{"compound": "potassium silver chloride K3AgCl4", "space_group": "Pm-3m", "method": "DFT (PBE)", "remark": "doubtful: the cell and its end members may not have kept one structure", "ΔE_mix vs. Fm-3m AgCl and Fm-3m KCl [meV atom⁻¹]": 47.42}
{"compound": "wurtzite CdS", "space_group": "P63mc", "observed": "band gap 2.42 eV", "method": "DFT (PBE)", "calculated bandgap [eV]": 1.19}
{"compound": "ordered Cs0.5Rb1.5PdC2", "space_group": "Cm", "method": "PBE0@PBE", "calculated bandgap [eV]": 3.28}
{"compound": "potassium silver chloride KAgCl2", "space_group": "P4/mmm", "method": "PBE+D4", "remark": "doubtful: the cell and its end members may not have kept one structure", "ΔE_mix vs. Fm-3m AgCl and Fm-3m KCl [meV atom⁻¹]": 85.65}